{"formula": "LiScPtSi (lithium scandium platinum silicide)", "sg": "#216", "xc": "SevenNet-l3i5 (machine-learned potential)", "lowest optical phonon at the zone centre (negative if imaginary) [cm⁻¹]": 140.2}
{"formula": "LaY2LuO6", "sg": "P3m1", "xc": "DD-r2SCANH", "computed band gap [eV]": 6.44}
{"formula": "Na2MoBr6 (sodium molybdenum bromide)", "sg": "#148", "case": "-4.5% strain applied along the [11-20] axis", "xc": "rVV10", "net moment [μB/atom]": 0.22}
{"formula": "Sc4AsS3", "sg": "#139", "xc": "SCAN+rVV10", "density of states within about 0.4 eV of the Fermi level [states/eV per atom]": 0.457}
{"formula": "B8 barium monoxide", "xc": "WC", "lowest optical phonon at the zone centre (negative if imaginary) [cm⁻¹]": 84.75}
{"formula": "Cd2Sn2P3Sb", "sg": "C2", "case": "+4.5% biaxial strain in the (010) plane, other dimensions held", "xc": "DFT (r2SCAN)", "mean distance to the nearest neighbour [Å]": 2.652, "shortest distance from Cd to its first shell of neighbours [Å]": 2.654, "longest distance from Cd to its first shell of neighbours [Å]": 2.873}
{"formula": "InAl2NAs2", "sg": "P3m1", "case": "-0.5% biaxial strain in the (0001) plane", "xc": "rMS-RPBEl", "computed band gap [eV]": 0.00}
{"formula": "Ag2CuBiO4 (silver copper bismuth oxide)", "sg": "#1", "xc": "hybrid DFT (HSE06)", "remark": "doubtful: it includes the strain energy of another functional's geometry", "energy of formation [eV/atom]": -0.22}
{"formula": "Bi2GeO5", "sg": "#36", "case": "under biaxial strain of +3% in the (001) plane", "xc": "PET-MAD-S 1.6 (machine-learned potential)", "energy relative to the unstrained cell [meV/atom]": 12.79, "mean in-plane stress, positive in tension [GPa]": 4.329}
{"formula": "A15 Mo3Ge", "xc": "DFT-PBEsol", "volume [Å³/atom]": 14.7}
{"formula": "Hf5C (hafnium carbide)", "sg": "#166", "xc": "HSE06+D3(BJ)", "energy of formation [eV/atom]": -0.32}
{"formula": "WMo2S2Se4", "sg": "#8", "case": "+2.4% strain applied along the [010] axis", "xc": "rVV10", "computed band gap [eV]": 0.83}
{"formula": "zinc blende mercuric telluride", "case": "+1% strain applied along the [111] axis", "xc": "DFT-PBEsol", "volume [Å³/atom]": 34.6, "lab value": "unstrained HgTe (F-43m): volume = 34.01 Å³/atom (diffraction)"}
{"formula": "Ag2AlGaS4 (silver aluminum gallium sulfide)", "sg": "#82", "xc": "OFR2", "computed band gap [eV]": 1.61}
{"formula": "YScSi (yttrium scandium silicide)", "sg": "#139", "xc": "hybrid DFT (HSE06)", "density of states within about 0.2 eV of the Fermi level [states/eV per atom]": 0.803}
{"formula": "NaGaTe2 (sodium gallium telluride)", "sg": "#164", "xc": "DFT (r2SCAN)", "remark": "doubtful: the gap is so narrow that the bands may be crossed or inverted", "computed band gap [eV]": 0.06}
{"formula": "Sc-Ir-In compound Sc3Ir2In3", "sg": "#189", "case": "in the Ti3Ir2In3 lattice", "xc": "DFT-PBEsol", "resistivity from phonons at 300 K (in the basal plane) [μΩ cm]": 33.38, "resistivity from phonons at 300 K (along c) [μΩ cm]": 14.67, "electron-phonon coupling constant λ": 0.372, "electrons' mean free path at 300 K [nm]": 6.244}
{"formula": "Cd4SnGeO8", "sg": "#12", "xc": "DFT-PBEsol", "bulk modulus [GPa]": 133}
{"formula": "Sn2PtTe6 (tin platinum telluride)", "sg": "#164", "xc": "SCAN+rVV10", "energy of formation [eV/atom]": -0.22}
{"formula": "Nb3W5", "sg": "Im-3m", "xc": "DFT (r2SCAN)", "density [g/cm³]": 15.02, "mean distance to the nearest neighbour [Å]": 2.781, "lattice constant a [Å]": 6.422, "mean distance from the Nb site to its 8 nearest neighbours [Å]": 2.781}
{"formula": "orthorhombic platinum monosilicide", "sg": "#62", "xc": "vdW-DF-C09", "density of states within about 0.2 eV of the Fermi level [states/eV per atom]": 0.241}
{"formula": "LuScIn2N4 (lutetium scandium indium nitride)", "sg": "#10", "xc": "DFT (r2SCAN)", "density [g/cm³]": 8.343, "mean distance to the nearest neighbour [Å]": 2.306, "lattice constant a [Å]": 5.620, "lattice constant b [Å]": 3.317, "lattice constant c [Å]": 5.741, "β of the conventional cell [°]": 109.9}
{"formula": "Sr3Sc2O5S", "sg": "P4/mmm", "xc": "MACE-MPA-0 (machine-learned potential)", "elastic constant C44 [GPa]": 16.51, "Poisson's ratio (Hill average)": 0.349}
{"formula": "anti-CdI2-type dititanium monoxide", "case": "+1.5% shear deformation between [11-20] and [1-100]", "xc": "DFT (r2SCAN)", "remark": "without LO-TO splitting", "top optical phonon [cm-1]": 499}
{"formula": "1T-hafnium disulphide", "xc": "HSE06+D3(BJ)", "computed band gap [eV]": 1.84, "lab value": "band gap = 1.96 eV (n-type)"}
{"formula": "Be2Hg2ZnS5 (beryllium mercury zinc sulfide)", "sg": "#119", "case": "-3.6% strain applied along the [110] axis", "xc": "DFT-PBEsol", "remark": "doubtful", "mean electronic relative permittivity": 7.486, "long-wavelength refractive index (mean over directions)": 2.736}
{"formula": "SC16 gallium(III) arsenide", "case": "[001] axis strained by +3%, remaining dimensions unchanged", "xc": "SevenNet-l3i5 (machine-learned potential)", "remark": "without LO-TO splitting", "top optical phonon [cm-1]": 208, "lab value": "unstrained GaAs (F-43m): highest zone-centre phonon = 267.5 cm⁻¹ (zone-centre TO phonon)"}
{"formula": "Co-Au-Sn compound CoAuSn4", "sg": "#123", "xc": "MACE-MPA-0 (machine-learned potential)", "shear modulus (Hill average) [GPa]": 22.19, "Young's modulus (Hill average) [GPa]": 60.78, "elastic constant C11 [GPa]": 107.7, "elastic constant C12 [GPa]": 63.00, "elastic constant C13 [GPa]": 56.96, "elastic constant C33 [GPa]": 131.7}
{"formula": "V3Ta2MoC6 (vanadium tantalum molybdenum carbide)", "sg": "#99", "xc": "r2SCAN+SOC", "computed band gap [eV]": 0.00}
{"formula": "Sr-Au-Ga compound SrAuGa3", "sg": "#107", "xc": "SevenNet-l3i5 (machine-learned potential)", "bulk modulus [GPa]": 57}
{"formula": "K2CdSiO4", "sg": "#82", "xc": "QSGW", "computed band gap [eV]": 6.56}
{"formula": "Rh-Au compound Rh2Au3", "sg": "#139", "xc": "PET-OMat-S (machine-learned potential)", "shear modulus (Hill average) [GPa]": 40.81, "Young's modulus (Hill average) [GPa]": 113.3, "elastic constant C11 [GPa]": 217.7, "elastic constant C12 [GPa]": 138.1, "elastic constant C13 [GPa]": 155.2, "elastic constant C33 [GPa]": 189.1}